DFT results

Formula & Space group & System & lab value & Theory & Remark & V/N [Å³ per atom] \\
\hline
K6OSe2 & P-3m1 & - & - & LAK & - & 28.6 \\
BaPbTi2O6 & Amm2 & at 20 GPa & - & r²SCAN & - & 11.4 \\
LuTeF & Cmcm, No. 63 & - & - & r²SCAN+D3(BJ) & - & 23.1 \\
Ir2CuAl4 & R-3m, No. 166 & (0001) in-plane biaxial strain of +0.5% & - & GGA-PBEsol & - & 14.7 \\
AlIn3N4 & Amm2, No. 38 & - & - & GFN1-xTB (tight binding) & - & 16.8 \\
KScSSe & R3m, No. 160 & - & - & HSE & - & 24.6 \\
LaCuAg3Si2 & Amm2, No. 38 & - & - & PET-OMat-S (machine-learned potential) & - & 18.5 \\
AgZrPd2 & P6_3/mmc, No. 194 & - & - & r²SCAN+SOC & - & 17.9 \\
HfZrB & C2/m & - & - & r²SCAN & - & 16.6 \\
TiCu2 & Cmcm, No. 63 & - & - & SevenNet-0 (machine-learned potential) & - & 13.4 \\
C14H22CuN4 & P-1 & at 1 GPa & C14H22CuN4 (P-1) at ambient pressure: volume = 8.91 Å³/atom (173 K, diffraction) & rVV10 & doubtful: the cell isn't fully relaxed & 7.7 \\
Sr4O2TeSe & Amm2, No. 38 & - & - & MACE-MPA-0 (machine-learned potential) & - & 27.5 \\